1. ordered NiGe0.25Si0.75 (space group R3): PET-OMat-S (machine-learned potential) volume 12 A^3/atom
2. Ta4CrC5 (tantalum chromium carbide) (space group R-3m): PET-OMat-S (machine-learned potential) volume 11 A^3/atom
3. W3Ru2Si10 (tungsten ruthenium silicide) (space group C2/m): r2SCAN volume 13 A^3/atom
4. ordered Hf0.5Zr0.5O2 (space group Cmmm): r2SCAN volume 13 A^3/atom
5. GaAl3P3As (space group Cm), -1% biaxial strain in the (001) plane: PET-MAD-S 1.6+D3(BJ) (machine-learned potential) volume 20 A^3/atom
6. SrCaZr2O6 (strontium calcium zirconium oxide) (space group P4/mmm): PBE volume 14 A^3/atom
7. Li2SbOF5 (space group P31), +1.6% biaxial strain in the (0001) plane: PBE volume 12 A^3/atom
8. wurtzite indium(III) antimonide: revTPSS volume 35 A^3/atom; vs measured: InSb (F-43m): volume 33.85 Å³/atom (diffraction)